Calculations on Al₂AgCuS₂Se₂ [P1] with PET-OMAD-S+D3(BJ) (machine-learned potential) yield a volume per atom of 20.2 A^3/atom. With PBE, we obtain for AlGaO₃ [R3̄c] a volume per atom of 9.5 A^3/atom. Calculations on ordered MgSe₀.₅S₀.₅ [P4/mmm] with PET-OMat-S (machine-learned potential) yield a volume per atom of 19.4 A^3/atom. Calculations on Cs4I3Br [Pm-3m] with PET-OMat-S (machine-learned potential) yield a volume per atom of 58.5 A^3/atom. Calculations on ordered Sn₀.₅Ge₀.₅S₀.₅Se₀.₅ [R3m] with PET-OMat-S (machine-learned potential) yield a volume per atom of 24.7 A^3/atom. With PBEsol, we obtain for ordered Al₀.₃₇₅In₀.₃₇₅Ga₀.₂₅N [Cm] a volume per atom of 12.5 A^3/atom. Calculations on ordered CoSi₀.₂₅Ge₀.₇₅ [Cm] with SevenNet-l3i5 (machine-learned potential) yield a volume per atom of 13.1 A^3/atom. Calculations on SbNbTe4 [Pmn21] with PBE+D3(BJ) yield a volume per atom of 27.3 A^3/atom. Calculations on ordered Cd₀.₇₅Hg₀.₂₅Te [P4̄3m] with LDA yield a volume per atom of 32.7 A^3/atom. With PBE, we obtain for SiO₂ (silica) [I4₁/amd] a volume per atom of 8.8 A^3/atom. When SiO2 (P3121) is measured, the volume is 12.58 Å³/atom (diffraction). Calculations on ordered Al₀.₅Ga₀.₅P₀.₇₅As₀.₂₅ [Cm] with r2SCAN yield a volume per atom of 21.0 A^3/atom. Calculations on InTe (indium monotelluride) [R3m] with MACE-MPA-0+D3(BJ) (machine-learned potential) yield a volume per atom of 35.2 A^3/atom. In experiments on InTe (Fm-3m), the volume is 29.22 Å³/atom (diffraction). Calculations on LuLi₂Cl₅ [I4/m] with PET-MAD-S 1.6 (machine-learned potential) yield a volume per atom of 23.7 A^3/atom. Calculations on Bi₂SSeTe [R3m] with PBE+D3(BJ) yield a volume per atom of 28.8 A^3/atom. Calculations on zinc-blende gallium arsenide [F4̄3m] with LDA yield a volume per atom of 22.2 A^3/atom. As measured, GaAs (F-43m) has a volume of 22.59 Å³/atom (diffraction). Calculations on Ga2AlP2As [P3m1] with MACE-MPA-0 (machine-learned potential) yield a volume per atom of 21.7 A^3/atom. Calculations on 3R-molybdenum disulphide [R3m] with SevenNet-0+D3(BJ) (machine-learned potential) yield a volume per atom of 17.1 A^3/atom. In experiments on it, the volume is 17.73 Å³/atom (diffraction). With PBEsol, we obtain for RuZrSr₂O₆ [P4/mmm] a volume per atom of 12.9 A^3/atom. Calculations on SnRb₂Br₃Cl₃ [Fmm2] with PBE yield a volume per atom of 34.5 A^3/atom. Calculations on AuMgF₃ [Pm3̄m] with r2SCAN yield a volume per atom of 12.1 A^3/atom. With PBE, we obtain for AgTe2Se [I4/mmm] a volume per atom of 26.2 A^3/atom. With MACE-MPA-0 (machine-learned potential), we obtain for SnHfCdZnO₆ [R3] a volume per atom of 12.4 A^3/atom. With PBE+D3(BJ), we obtain for 1T-tin diselenide a volume per atom of 25.6 A^3/atom. In the lab, it shows a volume of 25.73 Å³/atom (diffraction). With MACE-MPA-0+D3(BJ) (machine-learned potential), we obtain for HfGeO₄ (hafnium germanate) [I4₁/a] a volume per atom of 10.4 A^3/atom. Experiment gives it a volume of 10.34 Å³/atom (diffraction). Calculations on ordered Cd₀.₅Zn₀.₅Se₀.₅S₀.₅ [I2₁2₁2₁] with PET-OMat-S+D3(BJ) (machine-learned potential) yield a volume per atom of 23.8 A^3/atom. Calculations on Ta₂B (ditantalum boride) [I4/mcm] with MACE-MPA-0 (machine-learned potential) yield a volume per atom of 13.7 A^3/atom. Experimentally, it has a volume of 13.56 Å³/atom (diffraction). With PBEsol, we obtain for ordered GeS₀.₅Se₀.₂₅Te₀.₂₅ [Cm] a volume per atom of 21.7 A^3/atom. Calculations on Re₃VZrHf [P6₃mc] with PBE yield a volume per atom of 17.2 A^3/atom. Calculations on cubic SrTiO3 [Pm-3m] with PET-OMat-S (machine-learned potential) yield a volume per atom of 12.3 A^3/atom. Experiment gives it a volume of 11.91 Å³/atom (diffraction). With WC, we obtain for Fe₂BiTiO₆ [R3] (remark: not the ground state) a volume per atom of 11.6 A^3/atom. With PBE+D3(BJ), we obtain for Bi₄Sb₂Te₉ [C2/m] a volume per atom of 32.9 A^3/atom. Calculations on BiSbI₆ [R3] with PET-MAD-S 1.6+D3(BJ) (machine-learned potential) yield a volume per atom of 41.5 A^3/atom.